Calculated properties

Formula, Symmetry, Theory, Volume [A^3/atom], observed
SrEuSiGe₃, Imm2, PET-OMat-S (machine-learned potential), 24, -
fcc La, Fm-3m, r²SCAN+rVV10, 36, volume = 37.30 Å³/atom (diffraction)
InGaNAs, R3m, DFT (PBE), 20, -
spinel GeSi₂N₄, -, DFT (PBEsol), 9, -
R-Nb₂O₅, -, DFT (PBE), 14, volume = 14.64 Å³/atom (diffraction)
HfGeTe₄, Cmc2₁, PET-MAD-S 1.6 (machine-learned potential), 31, "volume = 29.03 Å³/atom (290 K, diffraction)"
ordered Mg₀.₇₅Zn₀.₂₅O, P3m1, DFT (PBE), 12, -
β-PbO, Pbcm, revPBE+D3(BJ), 19, volume = 19.08 Å³/atom (diffraction)